DFT results

With r2SCAN+SOC, we obtain for TaNbMoP3 (R3) a density of states within about 0.2 eV of the Fermi level of 0.402 states/eV per atom.

With PET-OMAD-S (machine-learned potential), we obtain for TaRuN (P4/nmm) a shear modulus (Hill average) of 154.1 GPa, a Young's modulus (Hill average) of 395.1 GPa, an elastic constant C11 of 511.3 GPa, an elastic constant C12 of 274.4 GPa, an elastic constant C13 of 191.1 GPa and an elastic constant C33 of 420.8 GPa.

With DFT (PBEsol), we obtain for CsFeF6 (R-3m) (remark: without LO-TO splitting) a highest zone-center phonon of 667 cm-1.

Calculations on TiRhNi2 (I4/mmm) with DFT (PBEsol) yield a formation energy of -0.48 eV/atom.

Calculations on Rb2PdClF2Br (Amm2) with PET-MAD-S 1.6+D3(BJ) (machine-learned potential) yield a formation energy of -2.01 eV/atom.

With GAM, we obtain for SrZrCu2Zn2 (P-3m1) a calculated band gap of 0.00 eV.

Experimentally, Mg3N2 (Ia-3) has a band gap of 2.8 eV. With hybrid DFT (HSE06), we obtain for magnesium nitride (Mg3N2) (R-3c) a calculated smallest direct gap of 2.307 eV.

Calculations on Na2GeN2 (I4/mmm) (biaxially strained by +1.5% in the (100) plane, cell otherwise fixed) with DFT (PBEsol) yield an energy relative to the unstrained cell of 2.737 meV/atom and a mean in-plane stress, positive in tension of 1.735 GPa.

Calculations on Au5Al3 (P4/mmm) with DFT (PBEsol) (remark: without LO-TO splitting) yield a highest zone-center phonon of 296 cm-1.

Calculations on NiO2 (P63mc) (-1.5% biaxial strain in the (0001) plane) with rVV10 (remark: doubtful: it relaxed to a cell whose proportions differ from the given one's by over 8%) yield a calculated smallest direct gap of 1.024 eV.

With DFT (r2SCAN), we obtain for SrNiMnZn (R3m) a volume of 21.6 Å³/atom.

In experiments on unstrained AgGaSe2 (I-42d), the volume is 24.26 Å³/atom (diffraction). With MS0, we obtain for AGSe (AgGaSe2) (P-4m2) (+0.8% axial strain in the [110] direction) a volume of 24.9 Å³/atom.

Calculations on Ga2AlBN4 (P-42m) with GW (G₀W₀@r2SCAN) yield a calculated band gap of 4.42 eV.

With DFT (PBEsol), we obtain for RbVCl3 (P63/mmc) (remark: not the ground state) a magnetic moment of 0.48 μB/atom.

With DFT (LDA), we obtain for WSi (P4/nmm) (+1% axial strain in the [100] direction) a density of states within about 0.2 eV of the Fermi level of 0.251 states/eV per atom, a mean Fermi velocity of 4.697 10⁵ m/s, an energy relative to the unstrained cell of 1.262 meV/atom and a uniaxial stress, positive in tension of 2.912 GPa.

With DFT (PBEsol), we obtain for MgPd2Ga (P63/mmc) a bulk modulus of 115 GPa.

Calculations on Zr2SnPtS8 (P3m1) with r2SCAN0 yield a calculated smallest direct gap of 2.865 eV.

With DFT (PBEsol), we obtain for HfGeN2O (I4mm) (remark: doubtful: the gap is so narrow that the bands may be crossed or inverted) a calculated band gap of 0.12 eV.

Calculations on YMnCo4 (F-43m) with OFR2 yield a calculated band gap of 0.00 eV.

With DFT (PBEsol), we obtain for Na2LiFe3O6 (C2/m) (remark: doubtful) a volume of 9.1 Å³/atom.

Calculations on Mg2Zn5S5Te2 (R3m) with DFT (PBEsol) yield a formation energy of -0.82 eV/atom.

Calculations on RbK3Na4S4 (I4mm) with DFT (PBEsol) yield a volume of 25.8 Å³/atom.

Experimentally, C6H4ClNO2 (P1) at ambient pressure has a volume of 11.08 Å³/atom (90 K, diffraction). With r2SCAN+D3(BJ), we obtain for C6H4ClNO2 (P1) (under 2 GPa pressure) a volume of 9.8 Å³/atom.

With DFT (PBEsol), we obtain for Rb2AlF6 (P-3m1) (on the lattice of K2AlF6) a lowest optical phonon at the zone centre (negative if imaginary) of 53.83 cm⁻¹.

With r2SCAN+D3(BJ)-ATM, we obtain for TaNbCu3Al3 (P4mm) ((001) biaxial strain, ε = -1.5%) a calculated band gap of 0.00 eV.

With DFT (r2SCAN), we obtain for ScZrBi (P4/nmm) a bulk modulus of 81 GPa.

Calculations on CuInSiS4 (I-4) with HSE12s yield a calculated smallest direct gap of 3.006 eV.

Calculations on Cd4Hg2STe5 (P3m1) ((0001) biaxial strain, ε = -2%) with DFT (PBEsol) yield a lowest optical phonon at the zone centre (negative if imaginary) of 15.23 cm⁻¹.

Calculations on K2CaPbBr6 (R3) with DFT (PBEsol) yield a formation energy of -1.71 eV/atom.

Calculations on WNbAl10 (P312) with DFT (PBEsol) yield a resistivity at 300 K of 22.4 μΩ cm.

With DFT (r2SCAN), we obtain for CsCuS (Cmcm) a longest distance from S to its first shell of neighbours of 2.145 Å.

Calculations on bismuth copper oxysulfide (BiCuOS) (P4/nmm) with MACE-MPA-0 (machine-learned potential) yield a lowest optical phonon at the zone centre (negative if imaginary) of 47.68 cm⁻¹.